DFT results

Task: estimate the LDA (VWN) result for Eu2Li2Te2HF in P-4m2, no. 115 (1/1 superlattice).
Answer: maximum atom-resolved spin moment 6.769 μ_B

Q: What does HSE06 give for LiSmSe2 in R-3m, no. 166 (remark: doubtful: the run may have ended in a false, metastable or unconverged electronic or spin state)?
A: The maximum atom-resolved spin moment is 5.139 μ_B.

Q: What does BLYP give for MgIr2CoC in P4/mmm, no. 123 (remark: doubtful)?
A: The maximum atom-resolved spin moment is 0.989 μ_B.

Task: estimate the PBEsol+U result for Ca2Eu2As2O in I4/mmm, no. 139 (1/1 superlattice).
Answer: maximum atom-resolved spin moment 6.742 μ_B

Q: What does HSE06 give for CoCuF4 in P-42_1m, no. 113 (2/2 superlattice)?
A: The maximum atom-resolved spin moment is 2.788 μ_B.

Task: estimate the HSE06 result for Zr3Ti3CN2 in P-31m (2 + 2 superlattice) (remark: doubtful: a missing or small moment may come from starting with too little spin, or none).
Answer: maximum atom-resolved spin moment 0.000 μ_B

Task: estimate the HSE06 result for InCrFCl2 in P4/mmm, no. 123.
Answer: maximum atom-resolved spin moment 3.694 μ_B

Q: What does SOGGA give for Cs2MnCdBr6 in P-6m2, no. 187 (2/2 superlattice) (remark: not the ground state)?
A: The maximum atom-resolved spin moment is 4.369 μ_B.

Q: What does HSE06 give for NaTmS2 in R-3m, no. 166?
A: The maximum atom-resolved spin moment is 1.961 μ_B.

Task: estimate the mBEEF result for LaGdTa2O8 in P2, no. 3 (1/1 superlattice).
Answer: maximum atom-resolved spin moment 6.824 μ_B

Q: What does PBEsol+U give for CsGdSeS in P2/m, no. 10 (1/1 superlattice)?
A: The maximum atom-resolved spin moment is 6.873 μ_B.

Task: estimate the r2SCANh result for GdLuO3 in P-3m1 (2 + 2 superlattice).
Answer: maximum atom-resolved spin moment 6.776 μ_B

Q: What does r2SCAN give for Nd2O3 in P-3m1 (remark: doubtful: the cell isn't fully relaxed)?
A: The maximum atom-resolved spin moment is 2.661 μ_B.
In the lab, it shows an ordered moment of 1.87 μB (trigonal A-type, ceramic, for Nd, 0.28 K, neutron powder diffraction).

Q: What does r2SCAN give for CeAuSi in P63mc?
A: The maximum atom-resolved spin moment is 0.683 μ_B.

Task: estimate the WC result for EuHCl (europium hydride chloride) in P4/nmm, no. 129.
Answer: maximum atom-resolved spin moment 6.761 μ_B

Q: What does PBEsol give for Sr2MnZnO2SeS in P3m1, no. 156 (1/1 superlattice)?
A: The maximum atom-resolved spin moment is 4.200 μ_B and the median optical excitation energy is 5.939 eV.